{"formula": "cubic cobalt diselenide", "xc": "B3LYP", "calculated lowest direct bandgap [eV]": 1.37}
{"formula": "orthorhombic Ba₅In₄Te₄S₇", "sg": "Imm2", "xc": "PBE", "calculated lowest direct bandgap [eV]": 1.23, "expt.": "band gap 2.13 eV (optical absorption edge)"}
{"formula": "pyrite-type manganese diselenide", "sg": "Pa3̄", "case": "geometry: r2SCAN", "xc": "r2SCAN0", "calculated lowest direct bandgap [eV]": 2.77}
{"formula": "Li2SO4·H2O", "sg": "P21", "xc": "r2SCANh", "calculated lowest direct bandgap [eV]": 7.44}
{"formula": "monoclinic Pr₂Te₄O₁₁", "sg": "C2/c", "xc": "r2SCANh", "remark": "4f levels left out", "calculated lowest direct bandgap [eV]": 4.81}
{"formula": "cubic sodium hydride (NaH)", "sg": "Fm3̄m", "xc": "PBE", "calculated lowest direct bandgap [eV]": 4.61}
{"formula": "magnetoplumbite-type barium hexaferrite", "xc": "PBE0", "calculated lowest direct bandgap [eV]": 3.91}
{"formula": "tetragonal BaMn₂P₂", "sg": "I4/mmm", "xc": "r2SCAN", "calculated lowest direct bandgap [eV]": 0.60}
{"formula": "rhombohedral cesium iodate (CsIO₃)", "sg": "R3m", "xc": "r2SCAN0", "calculated lowest direct bandgap [eV]": 5.45, "expt.": "band gap 4.2 eV (powder)"}
{"formula": "orthorhombic Tl₂Cu₂SnS₄", "sg": "Ibam", "case": "geometry: r2SCAN", "xc": "mBJ", "calculated lowest direct bandgap [eV]": 1.08}
{"formula": "cadmium germanium phosphide chalcopyrite", "case": "geometry: r2SCAN", "xc": "G₀W₀@PBE", "calculated lowest direct bandgap [eV]": 1.44, "expt.": "band gap 1.72 eV"}
{"formula": "antifluorite lithium selenide", "xc": "revPBE+D3", "calculated lowest direct bandgap [eV]": 4.01}
{"formula": "hexagonal K₃SmGa₃B₁₂S₁₂I", "sg": "P6₃22", "xc": "r2SCAN0", "remark": "4f levels left out", "calculated lowest direct bandgap [eV]": 4.32, "expt.": "optical gap 2.35 eV (diffuse reflectance)"}
{"formula": "NiTa2O6", "sg": "P42/mnm", "case": "on the r2SCAN+U structure", "xc": "PBEsol-1/2", "calculated lowest direct bandgap [eV]": 1.49}
{"formula": "Tl6SI4", "sg": "P4/mnc", "case": "on the r2SCAN+rVV10 structure", "xc": "DD-RSH-CAM with spin-orbit coupling", "calculated lowest direct bandgap [eV]": 2.01, "expt.": "band gap 2.04 eV (direct)"}
{"formula": "monoclinic K₂FeGe₃Se₈", "sg": "P2₁", "xc": "r2SCAN", "calculated lowest direct bandgap [eV]": 0.82, "expt.": "band gap 1.95 eV (monoclinic)"}